Calculated properties

We ran PBEsol on β-Si3N4 (P63/m) and found that its ΔH_f is -1.22 eV/atom. Measurements on it find a formation enthalpy of -1.226 eV/atom (powder, 298.15 K, fluorine combustion calorimetry).

When cubic Mn₃Co₂Si₃ (Pn-3m) is calculated with PBE, the ΔH_f is -0.41 eV/atom.

We ran PBE on orthorhombic K₂ReN₃ (Cmc2₁) and found that its average volume per atom is 21.1 Å^3/atom.

We ran r2SCAN on orthorhombic Nb₂B₂H (Pmmn) (non-spin-polarized) and found that its D_calc is 7.10 g/cm3, its cohesion energy is 6.15 eV/atom and its total DOS at the Fermi energy is 0.35 per eV per atom.

We ran r2SCAN+U+rVV10 on tetragonal Cs₂LiMnCl₆ (P4/mmm) and found that its average volume per atom is 25.8 Å^3/atom.

We ran r2SCAN on Ti2PbCBi2 (P63/mmc) and found that its calculated bandgap is 0.00 eV.

When tetragonal RbLi₃TiO₄ (I4/m) is calculated with the RPA on the volume (on PBEsol's orbitals), the RPA atomic volume is 12.38 Å^3/atom.

We ran r2SCAN+U on RbCr2O4 (P21/m) (remark: the magnetic order is undecided) and found that its magnetization M is 0.71 μ_B/atom.

When tetragonal BaCa₂Sb₂ (I4/mmm) is calculated with r2SCAN+rVV10, the magnetization M is 0.00 μ_B/atom.

We ran r2SCAN on hexagonal ZrMn₆Sn₄As₂ (P6/mmm) and found that its largest local moment is 3.64 μB, its saturation magnetisation μ_0M_s is 0.00 T, its absolute DOS spin polarization at E_F is 0.0 % and its E(lowest non-FM order) − E(FM) is -39.6 meV per magnetic atom.

We ran r2SCAN on trigonal RbAgTiF₆ (P312) and found that its average volume per atom is 18.7 Å^3/atom.

When CuCrSe2 (R3m) is calculated with r2SCAN, the largest local moment is 2.95 μB, the saturation magnetisation μ_0M_s is 0.00 T and the E(lowest non-FM order) − E(FM) is -3 meV per magnetic atom.